[DFT (PBE)] AuNiIn8 [C222]: formation energy = -0.09 eV/atom
[PET-MAD-S 1.6 (machine-learned potential)] TaNbB2 [Amm2], +2% uniaxial strain along [100]: volume = 11.5 Å³/atom
[DFT (PBE)] W [P63/mmc]: volume = 16.5 Å³/atom [measured: W (Im-3m): volume = 15.85 Å³/atom (298 K, diffraction)]
[SevenNet-0 (machine-learned potential)] Mg4ZnO5 [R-3m]: volume = 9.8 Å³/atom
[DFT (PBE)] Sc2InGaSe6 [R3], +1% biaxial strain in the (0001) plane (remark: doubtful: the gap is so narrow that the bands may be inverted): electron effective mass = 0.43 m_e
[PBE0] La2RuTiO6 [Fm-3m], at 15 GPa: calculated band gap = 1.68 eV
[DFT (PBEsol)] MgCdZnS3 [P3m1]: bulk modulus = 64 GPa
[r2SCAN meta-GGA] Ca2TiRuO6 [I4/m], on the lattice of Sr2TiRuO6: magnetic moment = 0.20 μB/atom
[DFT (PBEsol)] MoAg [Cmmm], +1.5% uniaxial strain along [100]: lattice constant a = 3.403 Å, lattice constant b = 4.027 Å, lattice constant c = 4.605 Å, density = 10.73 g/cm³, mean distance to the nearest neighbour = 2.636 Å, shortest distance from Ag to its first shell of neighbours = 2.636 Å
[DFT (PBE)] hexagonal perovskite CsMgCl3: lattice constant a = 7.447 Å, lattice constant c = 6.259 Å, density = 2.912 g/cm³, mean distance to the nearest neighbour = 2.760 Å, shortest distance from Cs to its first shell of neighbours = 3.728 Å, longest distance from Cs to its first shell of neighbours = 3.899 Å [measured: a = 7.269, c = 6.187 Å, density = 3.09 g/cm³ (hexagonal, CsNiCl3 type, single crystal, X-ray density)]
[r2SCAN meta-GGA] Fe3SO6 [R3], at 15 GPa: magnetic moment = 0.40 μB/atom
[rSCAN] NbGe2Sb [P3m1]: calculated band gap = 0.00 eV
[HSE06@PBE] Cd4SbB3O10 [Cm], -3% biaxial strain in the (010) plane, other dimensions held: calculated band gap = 2.80 eV
[DFT (PBEsol)] Ag2CuSn [P-6m2]: formation energy = 0.15 eV/atom
[DFT-LDA] Si5GeN8 [Pm], -3% biaxial strain in the (001) plane: hole mass (harmonic mean over directions) = 1.253 m_e
[SevenNet-l3i5 (machine-learned potential)] Pb2CuTeO6 [I4/m]: volume = 13.2 Å³/atom